vdW-DF-C09 gives the (100) face of Ru-Cu-Al compound RuCuAl4 (I422) (5.9 Å film) a work function of 4.1 eV.
DFT-HSE06 gives a (001) film of KCl (about 12 Å thick, with Au for the outermost K) a calculated smallest direct gap of 2.804 eV.
HSE06@PBE gives the (010) surface of monoclinic Li2ZrO3 (C2/c) (13.6 Å film) a calculated band gap of 4.8 eV. Experimentally, bulk Li2ZrO3 (C2/c) has a smallest direct gap of 5.5 eV (powder, UV-vis diffuse reflectance).
PET-OMat-S (machine-learned potential) gives InGa2AsP2 (Cc) an energy of formation of -0.3 eV/atom.
r²SCAN+rVV10 predicts that S substituting for N in ZrNbCN (R3m) (14.3% S) has a density of states within about 0.4 eV of the Fermi level of 0.322 states/eV per atom.
DFT-PBEsol predicts that ZrSiN2O (Cc) (remark: doubtful) has a hole mass (harmonic mean over directions) of 1.897 m_e.
DFT-PBE predicts that Cs substituting for Ba in BaSrO2 (P4/mmm) (1 in 8) has a substitution energy of 4.0 eV.
DFT-r2SCAN predicts that B3NP2(100) surface (Imm2) (9.0 Å film) has a surface energy of 1.1 J/m2.
SCAN predicts that Zn on the Al site in Fe-Ir-Al compound FeIrAl2 (Fm-3m) (25% Zn) has a density of states within about 0.4 eV of the Fermi level of 0.406 states/eV per atom, a spin polarisation near the Fermi level of -23.69 %, a net spin moment of the cell of 2.559 μB and a largest spin moment on one atom of 1.516 μB.
DFT-r2SCAN predicts that NaLiTaNbO6 (R3) has a volume of 11 Å³/atom.
DFT-PBEsol gives F substituting for O (site 3 of 10) in YScSiO5 (C2) (1 in 20) a net spin moment of the cell of 1 μB and a largest spin moment on one atom of 0.200 μB.
DFT-PBE predicts that the (11-20) surface of YCuOTe (P3m1) (4.0 Å film) has a calculated band gap of 2.0 eV.